We ran MACE-MPA-0 (machine-learned potential) on InB3P2Sb2 in Pm and found that its atomic volume is 18.4 Å^3/atom.
We ran PBEsol on Si2CGe in Cm and found that its atomic volume is 15.1 Å^3/atom.
When SnGe2 in P-6m2 (+1% (0001) biaxial strain) is calculated with GFN1-xTB (tight binding), the atomic volume is 27.3 Å^3/atom.
We ran SevenNet-l3i5+D3(BJ) (machine-learned potential) on paraelectric antimony sulfoiodide ([010] axis strained uniaxially by -1.2%) and found that its atomic volume is 28.8 Å^3/atom. In experiments on unstrained SbSI (Pnma), the volume is 29.73 Å³/atom (diffraction).
When Ni7Ge2Si2 in P3m1 (under 8 GPa pressure) is calculated with PBEsol, the atomic volume is 11.2 Å^3/atom.
We ran AM05 on Ta2SiGe in Immm and found that its atomic volume is 15.8 Å^3/atom.
When LuScTa2O8 in P2 ([001] axis strained uniaxially by +2.25%) is calculated with PBE, the atomic volume is 12.5 Å^3/atom.
We ran GFN1-xTB (tight binding) on W7Mo in P-4m2 (+2% uniaxial strain along [110]) and found that its atomic volume is 17.9 Å^3/atom.
When ferroelectric lithium niobate ([1-100] axis strained uniaxially by -0.5%) is calculated with PET-MAD-S 1.6 (machine-learned potential), the atomic volume is 10.5 Å^3/atom. Experimentally, unstrained LiNbO3 (R3c) has a volume of 10.62 Å³/atom (diffraction).
We ran PET-OMAD-S (machine-learned potential) on AgPb2 in P6/mmm and found that its atomic volume is 26.6 Å^3/atom.
When InCuGa2O4 in P-6m2 is calculated with r2SCAN, the atomic volume is 11.8 Å^3/atom.
When LiInS2 in P3m1 is calculated with PBE, the atomic volume is 23.6 Å^3/atom. When LiInS2 (Pna21) is measured, the volume is 22.43 Å³/atom (diffraction).